Computed values

Crystal, Space group, Case, Method, Remark, Result, experimental value
nickel gallium antimonide (Ni3Ga2Sb4), "I-42m, No. 121", -, r2SCAN+rVV10, -, formation enthalpy -0.07 eV/atom, -
orpiment (As2S3), "P2_1/c, No. 14", non-spin-polarized, r2SCAN+rVV10, -, formation enthalpy -0.17 eV/atom, "As2S3 (orpiment, P21/c): formation enthalpy -88.7 kJ/mol (single crystal, 298 K)"
calcium indium titanium oxide (CaIn2TiO6), "R3, No. 146", non-spin-polarized, DFT-r2SCAN, -, formation enthalpy -2.62 eV/atom, -
intermetallic LaCo4Ru, "Cmmm, No. 65", (011)-oriented surface, DFT-PBEsol, -, electron work function 3.71 eV, -
Fe2O3, Pmma, "couplings: orders-hse06, transition: Néel, kelvin: 300", UppASD on a fit to orders in HSE06, -, maximum spin-wave frequency at 300 K 36.1 THz; highest-energy magnon linewidth at 300 K 2.1 THz; AFM transition temperature T_N (as used in spin dynamics) 1113 K, -
intermetallic NiPd5Hg4, "P4/mmm, No. 123", -, DFT-r2SCAN, -, formation enthalpy -0.16 eV/atom, -
Ti5Si2O, C2/m, -, DFT-r2SCAN, -, volume per atom 14.0 Å^3/atom, -
Hf2Mn2AlC3, P63/mmc, -, DFT-r2SCAN, -, density 9.05 g/cm3; E_coh per atom 6.23 eV/atom; total density of states (TDOS) at EF 0.203 per eV per atom, -
strontium tungsten germanide (SrW4Ge), "P2_1/m, No. 11", -, DFT-r2SCAN, -, formation enthalpy -0.15 eV/atom, -
intermetallic Hf2ZrTaFe8, "P3m1, No. 156", -, DFT-r2SCAN, -, formation enthalpy -0.18 eV/atom, -
HfMnSn2, C2/m, -, DFT-r2SCAN, the magnetic order is undecided, max. atomic moment 3.77 μB; magnetization 0.04 T; unsigned degree of spin polarisation at EF 8 %; min(E_non-FM) − EFM -1 meV per magnetic atom, -
LiMnAs, P4/nmm, -, r2SCAN+rVV10, -, max. atomic moment 3.76 μB; magnetization 0.00 T; min(E_non-FM) − EFM -494 meV per magnetic atom, "ordered moment 3.72 μB (for Mn, at 1.6 K, by neutron diffraction, on a powder)"
TaCO4, "C2/m, No. 12", -, r2SCAN+rVV10, -, calculated bandgap 2.43 eV, -
zirconium selenide (Zr2Se5), "P2_1/m, No. 11", -, r2SCAN+rVV10, -, volume per atom 24.9 Å^3/atom, -
Lu2AlWN5, P21/c, no spin, DFT-r2SCAN, -, volume per atom 14.3 Å^3/atom, -
MoGaSbSe5, "R3m, No. 160", -, r2SCAN+rVV10, -, formation enthalpy -0.39 eV/atom, -
ordered FeGa1.5Al2.5, "P2_1, No. 4", -, DFT-r2SCAN, -, max. atomic moment 0.89 μB; magnetization 0.00 T; unsigned degree of spin polarisation at EF 0.00 %; min(E_non-FM) − EFM -7 meV per magnetic atom, -
nickel iron aluminum sulfide (NiFeAl2S5), "C2/m, No. 12", -, r2SCAN+rVV10, -, formation enthalpy -0.87 eV/atom, -
barium iron nitride (BaFeN2), "Cmce, No. 64", -, DFT-r2SCAN, -, formation enthalpy -0.58 eV/atom, -
rubidium iron oxide (RbFeO2), "P4_2/ncm, No. 138", -, r2SCAN+U, -, total magnetic moment per atom 0.00 μ_B/atom, -
lanthanum chromium titanium nitride (La3CrTiN6), "Cm, No. 8", -, DFT-r2SCAN, -, formation enthalpy -1.42 eV/atom, -
chromium tungsten fluoride (CrWF6), "R32, No. 155", -, r2SCAN+U, -, shear modulus G 27 GPa; E 65 GPa, -
intermetallic Co2NiPt, "P4/mmm, No. 123", "double counting: fixed, bands: r2scan, kelvin: 600", "r2SCAN+DMFT at 600 K with a fixed double counting, paramagnetic", -, DMFT gap in the paramagnetic phase 0.0 eV, -
GeSe3S, "Ama2, No. 40", -, r2SCAN+rVV10, -, calculated bandgap 1.33 eV, -